{"compound": "MoCu5", "space_group": "R32", "method": "PBEsol", "D(E) averaged from about 0.4 eV below to about 0.4 eV above E_F [states/eV per atom]": 0.746, "spin polarisation in the vicinity of the Fermi level [%]": 7.78, "largest local magnetic moment (spin contribution) [μB]": 0.654}
{"compound": "FeMnSi2", "space_group": "P4/mmm, no. 123", "system": "Ru_Fe center, on 1 of 8 sublattice sites", "method": "r2SCAN", "substitutional energy [eV]": -0.49}
{"compound": "Cd3Ga2N2O4Zn", "space_group": "P1, no. 1", "method": "SevenNet-l3i5 (machine-learned potential)", "mean atomic volume [Å³ per atom]": 14.2}
{"compound": "InPd8", "space_group": "I4/mmm, no. 139", "system": "(110) surface, film thickness 17.6 Å", "method": "BEEF-vdW", "remark": "doubtful: it includes the strain energy of another functional's geometry", "surface energy σ [J m-2]": 1.42}
{"compound": "Rh", "space_group": "R-3m, no. 166", "system": "(0001) surface, film thickness 13.1 Å", "method": "rev-vdW-DF2", "remark": "doubtful: it includes the strain energy of another functional's geometry", "surface energy σ [J m-2]": 2.37}
{"compound": "AgBaSbSr", "space_group": "F-43m, no. 216", "system": "Bi_Sb center, on 1 of 8 sublattice sites", "method": "B3LYP", "calculated largest E_g near the Fermi energy [eV]": 0.989, "calculated HOMO-LUMO gap [eV]": 0.989}
{"compound": "O2Sn", "space_group": "Fd-3m, no. 227", "method": "PBEsol", "mean atomic volume [Å³ per atom]": 14.9, "experiment": "O2Sn (P42/mnm): volume 11.91 Å³/atom (diffraction)"}
{"compound": "In2La3Zn", "space_group": "P4/mmm, no. 123", "method": "MS-B86bl", "D(E) averaged from about 0.2 eV below to about 0.2 eV above E_F [states/eV per atom]": 0.845}
{"compound": "Nb2TiVO8", "space_group": "Imm2", "system": "(010) surface, 10.0 Å film", "method": "HSE06", "remark": "doubtful: a label or description may not fit the structure that was computed", "magnetization M [μB per atom]": 0.19}
{"compound": "AlNi8", "space_group": "I4/mmm, no. 139", "system": "(001) surface, film thickness 7.0 Å", "method": "HISS", "calculated energy band gap [eV]": 0.00}
{"compound": "BiSbSc2Te6", "space_group": "Cm, no. 8", "system": "two-dimensional (2D) nanosheet, 2-layer", "method": "HSE06+D3", "remark": "doubtful", "electron affinity χ [eV]": 4.31}
{"compound": "Rh5W", "space_group": "P-62m, no. 189", "system": "neutral W_Rh center (next to 10 Rh and 2 W), Rh-rich case, periodic cell with 36 atoms", "method": "r2SCAN", "formation enthalpy [eV]": 0.77}
{"compound": "Al4Rh5Zr", "space_group": "P4/mmm, no. 123", "method": "vdW-DF3-opt1", "remark": "doubtful: it includes the strain energy of another functional's geometry", "E_form [eV per atom]": -1.02}
{"compound": "BaGe2Ni", "space_group": "R-3m, no. 166", "system": "(11-20) surface, film thickness 14.2 Å", "method": "BEEF-vdW", "remark": "doubtful", "D(E) averaged from about 0.2 eV below to about 0.2 eV above E_F [states/eV per atom]": 0.649}
{"compound": "Au3Ag7", "space_group": "C2/m", "system": "(100) surface, 7.9 Å film", "method": "PBEsol", "WF [eV]": 4.43}
{"compound": "In4MgSr5", "space_group": "P4/mmm, no. 123", "method": "r2SCAN", "E_form [eV per atom]": -0.45}
{"compound": "AlClO", "system": "neutral Va_O center in a sheet, simulation box of 24 atoms", "method": "LDA", "E_vac − E_VBM [eV]": 7.96}
{"compound": "alpha-MoNiO4", "space_group": "C2/m, no. 12", "system": "Pt_Mo center (site 1 of 2), on 1 of 4 sublattice sites", "method": "PBEsol+DMFT", "max. long-lived d moment (PM state) [μB]": 1.814, "largest unscreened (instantaneous) d-shell local moment [μB]": 1.875}
{"compound": "As3BGaIn", "space_group": "Imm2, no. 44", "method": "r2SCAN", "cell length a [Å]": 3.846, "cell parameter along the b axis [Å]": 3.847, "c-axis length [Å]": 17.19}
{"compound": "Hf2Mn3Ga", "space_group": "R-3m", "system": "Sc substituting for Hf, 1 in 8", "method": "PBEsol", "substitutional energy [eV]": 0.22}
{"compound": "W5Mo3", "space_group": "R32", "system": "(10-10) surface, 6.1 Å film", "method": "PBEsol", "calculated energy band gap [eV]": 0.00}
{"compound": "BiP2SbTe6", "space_group": "Cm, no. 8", "method": "optB88-vdW", "remark": "doubtful: it includes the strain energy of another functional's geometry", "energy relative to the composition-weighted average of SbPTe3 and BiPTe3 in their C2/m forms [meV/atom]": 0.355}
{"compound": "GeMn2", "space_group": "P-62m, no. 189", "system": "(10-10) surface, film thickness 16.7 Å", "method": "PBEsol", "D(E) averaged from about 0.2 eV below to about 0.2 eV above E_F [states/eV per atom]": 0.726, "spin polarisation in the vicinity of the Fermi level [%]": -8.59, "largest local magnetic moment (spin contribution) [μB]": 3.231}
{"compound": "Ag2SnTe3", "space_group": "Cc", "system": "Se substituting for Te (site 3 of 3), 1 in 18", "method": "PBEsol", "substitutional energy [eV]": -0.18}